First-principles data

Within GGA-PBEsol, ordered Hf0.5Zr0.25Ti0.25O2 (space group C222) (+2.4% biaxial strain in the (001) plane) is found to have an atomic volume of 13.6 Å^3/atom.

Within GGA-PBE, anhydrous beryllium sulfate (space group I-4) (at 2 GPa) is found to have a minimum optical phonon frequency ω_min at the Γ point (imaginary modes negative) of 182.0 cm-1 and an average ε_∞ of 2.439.

Within AM05, antifluorite Cu2Se (space group Fm-3m) is found to have an atomic volume of 16.1 Å^3/atom. When Cu2Se (F-43m) is measured, the volume is 16.60 Å³/atom (diffraction).

Li3Ni4ZnO8 (space group R-3m) was studied in PBE+U, where its E_f equals -1.49 eV per atom.